Calculated properties

compound	space group	system	method	result	experiment
MnS	I-4m2	-	GGA-PBEsol	cell length a 3.835 angstrom; c lattice constant 5.223 angstrom	-
CsScS2	R3m	(11-20) surface, 17.2 Å film	GGA-PBEsol	conduction band minimum below the vacuum level 2.2 eV	-
Al2FePd	P4/mmm, No. 123	(1 1 0) face, 6.2 Å thick film	GGA-PBEsol	average nearest-neighbor distance ⟨dNN⟩ 2.493 angstrom; geometric slab thickness excluding atomic radii 4.354 angstrom; smallest interatomic separation 2.418 angstrom	-
AuBa2BrO2	R-3m, No. 166	neutral Br monovacancy (VBr), calculated in a cell of 24 atoms	mTASK	total magnetic moment per cell 0.997 μ_B; highest spin moment of any atom 0.011 μ_B	-
powellite (CaMoO4)	-	substitutional Lu impurity at the Ca site (LuCa), with 25% lutetium	PBEsol+U	calculated largest gap near EF 2.909 eV; calculated gap between the highest occupied and lowest unoccupied levels 0.000 eV	undoped CaMoO4 (I41/a): band gap 3.87 eV (powder, optical band gap)
SSeW	Pnnm, No. 58	free-standing 2D crystal, 1 layer thick	HSE06+D3	cleavage energy Ecl 0.4 J/m²	-
Pb6S4SeTe	Cm, No. 8	neutral Pb monovacancy (VPb) (next to 3 S and 2 Te), calculated in a cell of 36 atoms	rVV10	calculated largest gap near EF 0.617 eV; calculated gap between the highest occupied and lowest unoccupied levels 0.617 eV	-
TiIr8	I4/mmm	-	PET-OMat-S (machine-learned potential)	heat of formation -0.3 eV atom⁻¹	-